Simulation summary

| Formula | Symmetry | System | measured | Method | Remark | Result |
|---|---|---|---|---|---|---|
| triclinic InSeO3F | P-1, No. 2 | (001) slab, thickness t = 13.1 Å | - | HSE06 hybrid DFT | - | ionization potential (IP) 7.93 eV |
| Pb6CdSnS8 | P2/m | - | - | r²SCAN+SOC | - | computed energy separation between the highest filled and lowest empty states 0.051 eV |
| monoclinic BaNi3P2 | C2/m, No. 12 | (100) slab, thickness t = 19.8 Å | - | WC | - | electronic density of states near the Fermi level (within about 0.2 eV) 0.731 states/eV per atom |
| monoclinic SrV3O8 | C2/m, No. 12 | (110) slab, thickness t = 4.7 Å | - | GGA-PBEsol | - | ionization potential (IP) 5.56 eV |
| triclinic Ga6Al2N5As3 | P1, No. 1 | neutral gallium antisite on the aluminum site (Ga_Al) (next to 4 N), 32-atom supercell, elemental reference states | - | r2SCAN meta-GGA | - | E_f 1.51 eV |
| hexagonal Lu5Tl3 | P63/mcm, No. 193 | neutral interstitial oxygen atom (O_i), 32-site supercell | - | GGA-PBEsol | - | electronic density of states near the Fermi level (within about 0.4 eV) 0.871 states/eV per atom |
| rhombohedral Bi2SSe2 | R3m, No. 160 | - | - | rVV10 | - | computed minimum vertical band gap 0.384 eV |
| LaScFe2O6 | R3 | - | - | optPBE-vdW | doubtful: the moment doesn't fit the electron count, so bands are partly filled on this k-mesh | maximum spin magnetic moment on a single atom 3.317 μB |
| tetragonal Y4CSn2 | I4/mmm, No. 139 | neutral yttrium vacancy defect (Vac_Y) (10-fold site), 35-site supercell | - | HSE06 hybrid DFT | - | computed energy separation between the highest filled and lowest empty states 0.000 eV |
| Au4Cu3 | I4/mmm | - | - | GGA-PBEsol | - | lowest zone-centre optic mode frequency (negative when imaginary) 51.35 1/cm |
| monoclinic Ge4C | C2/m, No. 12 | (110) slab, thickness t = 10.8 Å | - | AM05 | doubtful | work function Φ 4.23 eV |
| monoclinic PdNb2S6 | C2/m, No. 12 | two-dimensional structure, layer count 1 | - | optB88-vdW | - | cleavage energy 0.46 J m-2 |
| tetragonal Ru2Al3 | I4/mmm, No. 139 | substitutional titanium on the ruthenium site (Ti_Ru), 1/10 substitution | - | HSE06 hybrid DFT | doubtful: it includes the strain energy of another functional's geometry | energy of substitution 1.38 eV |
| orthorhombic Sn2SeSC2N2F2 | Pmn21, No. 31 | - | - | PET-MAD-S 1.6 (machine-learned potential) | doubtful: it includes the strain energy of another functional's geometry | ΔE_mix vs. Pnma SnSCNF and Pnma SnSeCNF 0.587 meV atom⁻¹ |
| orthorhombic Ca2Ga2O5 | Ima2, No. 46 | - | - | HSE06 hybrid DFT | - | computed widest band gap in the vicinity of the Fermi level 4.034 eV; computed energy separation between the highest filled and lowest empty states 4.034 eV |
| monoclinic TaPtSi | P21/m, No. 11 | - | - | r²SCAN+SOC | - | electronic density of states near the Fermi level (within about 0.4 eV) 0.304 states/eV per atom |
| triclinic Al3Ga5N4P4 | P1, No. 1 | - | - | GGA-PBEsol | doubtful: it relaxed to a cell whose proportions differ from the given one's by over 8% | electron band mass 0.18 m_0 |
| trigonal Cu2Al3 | P-3m1, No. 164 | substitutional palladium on the copper site (Pd_Cu), 1/12 substitution | - | r2SCAN meta-GGA | doubtful | energy of substitution -1.71 eV |
| orthorhombic YTiO3 | - | - | ordered moment 0.753 μB (for Ti, the component along the 7.6 Å axis, at 2 K, by neutron diffraction, on a powder) | r2SCAN meta-GGA | doubtful: differences from other cells or methods may come from unequal k-meshes, smearings or other settings | maximum spin magnetic moment on a single atom 0.713 μB |
| monoclinic Ta6Nb2CN3 | P2/m, No. 10 | neutral nitrogen vacancy defect (Vac_N) (site 1 of 3), 24-site supercell | - | r2SCAN meta-GGA | - | electronic density of states near the Fermi level (within about 0.4 eV) 0.489 states/eV per atom |
| cubic Ir2ZnAl | Fm-3m, No. 225 | (110) slab, thickness t = 8.5 Å | - | r2SCAN meta-GGA | - | work function Φ 4.97 eV |
| monoclinic Fe5Ga | C2/m, No. 12 | (100) slab, thickness t = 10.4 Å | - | r2SCAN meta-GGA | - | work function Φ 3.94 eV |
| monoclinic InAlPAs | Cm, No. 8 | neutral indium antisite on the aluminum site (In_Al) (next to 1 As and 3 P), 36-atom supercell, elemental reference states | - | GGA-PBEsol | - | E_f 0.60 eV |
| La5Ag4Sn | P4/mmm | (101) surface, 14.6 Å film | - | r²SCAN+SOC | - | electronic density of states near the Fermi level (within about 0.2 eV) 0.886 states/eV per atom |
| tetragonal NbPd2Al3 | P4/mmm, No. 123 | substitutional manganese on the niobium site (Mn_Nb), 1/4 substitution | - | r2SCAN meta-GGA | - | lattice constant a 2.955 Å; unit cell dimension c 10.23 Å; mean dopant–neighbour distance over the 12 closest atoms 2.856 Å; ΔV_atom/V_atom -0.838 % |
| monoclinic Co2PtCu12Al | C2/m, No. 12 | neutral platinum antisite on the cobalt site (Pt_Co), 32-atom supercell, elemental reference states | - | MACE-MPA-0 (machine-learned potential) | - | E_f -1.11 eV |
| rhombohedral PdNi2Ge4 | R-3m, No. 166 | neutral germanium vacancy defect (Vac_Ge) (10-fold site), 28-atom supercell, elemental reference states | - | N12 | doubtful: it includes the strain energy of another functional's geometry | E_f 1.54 eV |
| tetragonal Sr2Cu | I4/mmm, No. 139 | (110) slab, thickness t = 8.0 Å | - | HISS | doubtful: it includes the strain energy of another functional's geometry | specific surface energy 0.40 J m-2 |
| tetragonal NaFeP | P4/nmm, No. 129 | - | - | GGA-PBEsol | - | formation energy -0.53 eV atom⁻¹ |
| BaCuBSe3 | C2/m | - | - | GGA-PBEsol | - | electron band mass 0.34 m_0 |
| orthorhombic Mg6Pt8ZnCd | Cmmm, No. 65 | - | - | BLYP | - | electronic density of states near the Fermi level (within about 0.4 eV) 0.220 states/eV per atom |
| rhombohedral CsO3Br | R3m, No. 160 | (11-20) slab, thickness t = 9.7 Å | - | HISS+SOC | - | E_vac − E_CBM 1.16 eV |